{"formula": "AuPSSe", "sg": "R3m", "case": "under an applied pressure of 3 GPa", "xc": "LDA", "calculated band gap Eg [eV]": 0.00}
{"formula": "PtPd", "sg": "I41/amd", "case": "[001], [110] shear strain component = +3.6%", "xc": "LDA", "calculated band gap Eg [eV]": 0.00}
{"formula": "Li3As (lithium arsenide)", "sg": "Fm-3m", "xc": "GW (G0W0 from LDA)", "calculated band gap Eg [eV]": 1.86}
{"formula": "PtZrTiS6", "case": "two-dimensional (2D) nanosheet", "xc": "RPBE", "calculated band gap Eg [eV]": 0.93}
{"formula": "CdI2-type nickel dioxide", "case": "(0001) plane strained biaxially by -0.75%", "xc": "HSE06", "calculated band gap Eg [eV]": 2.44}
{"formula": "SnSi4Ge5", "sg": "I-4", "case": "-0.5% uniaxial strain along [001]", "xc": "HSE06@PBE", "calculated band gap Eg [eV]": 1.02}
{"formula": "BAlN2", "sg": "P3m1", "xc": "GW (G0W0 from PBE)", "calculated band gap Eg [eV]": 5.63}
{"formula": "Si5C3Ge2", "sg": "I-4m2", "xc": "GFN1-xTB (tight binding)", "calculated band gap Eg [eV]": 0.24}
{"formula": "α-magnesium bismuthide", "sg": "P-3m1", "xc": "HSE06", "calculated band gap Eg [eV]": 0.17, "measured": "Mg3Bi2 (amorphous): optical gap 0.26 eV (film, 85 K, as deposited, unannealed, optical absorption)"}
{"formula": "WMoGeSi3", "sg": "Amm2", "case": "-1.5% uniaxial strain parallel to [001]", "xc": "PBE", "calculated band gap Eg [eV]": 0.00}
{"formula": "B3AlN4", "sg": "P-43m", "xc": "PBE", "calculated band gap Eg [eV]": 3.60}
{"formula": "NaAuO2 (sodium aurate)", "sg": "P-1", "case": "with the lattice vectors of NaMnO2", "xc": "r2SCANh", "calculated band gap Eg [eV]": 2.28}
{"formula": "PdTaNbS6", "case": "two-dimensional (2D) nanosheet, in-plane strain: +4%, biaxial", "xc": "PW91", "calculated band gap Eg [eV]": 0.00}
{"formula": "ordered Ga0.8Al0.2N", "sg": "I-4m2", "xc": "HSE06", "calculated band gap Eg [eV]": 3.21, "measured": "Ga0.8Al0.2N (alloy, wurtzite, P63mc): band gap 3.88 eV (film, 295 K, optical transmission)"}
{"formula": "PtSSe", "sg": "C2/m", "case": "-0.5% uniaxial strain parallel to [001]", "xc": "optB88-vdW", "calculated band gap Eg [eV]": 0.00}
{"formula": "AgPbN", "sg": "P63mc", "case": "with the lattice vectors of AgSnN", "xc": "SCAN", "calculated band gap Eg [eV]": 0.00}
{"formula": "ordered CdS0.5Se0.5", "sg": "P4/mmm", "case": "+1.6% uniaxial strain parallel to [001]", "xc": "PBEsol", "calculated band gap Eg [eV]": 0.00}
{"formula": "Zr2SiPb", "sg": "Pmn21", "case": "-3% uniaxial strain along [010]", "xc": "HSE06", "remark": "doubtful: the step to a band edge, which was taken from another method's bands, may not hold here", "calculated band gap Eg [eV]": 0.00}
{"formula": "Y2GeSiO7", "sg": "Pm", "xc": "HSE06@PBE", "calculated band gap Eg [eV]": 5.96}
{"formula": "BiSbO4 (bismuth antimonate)", "sg": "Cmmm", "case": "with the lattice vectors of BiVO4", "xc": "HSE03", "calculated band gap Eg [eV]": 1.49}
{"formula": "BiSb3S2Te4", "sg": "R3m", "case": "(001) plane strained biaxially by +1.2%", "xc": "RPBE+D3(BJ)", "calculated band gap Eg [eV]": 0.00}
{"formula": "CrO3 (chromium(VI) oxide)", "sg": "Ama2", "xc": "HSE06", "calculated band gap Eg [eV]": 3.36, "measured": "optical gap 2.0 eV"}
{"formula": "YCu4Al8", "sg": "I4/mmm", "xc": "rSCAN", "calculated band gap Eg [eV]": 0.00}
{"formula": "gamma-cuprous bromide", "sg": "F-43m", "case": "uniaxial [110] strain of +1.6%, laterally clamped", "xc": "PBE", "calculated band gap Eg [eV]": 0.51, "measured": "unstrained CuBr (F-43m): band gap 2.94 eV (298 K)"}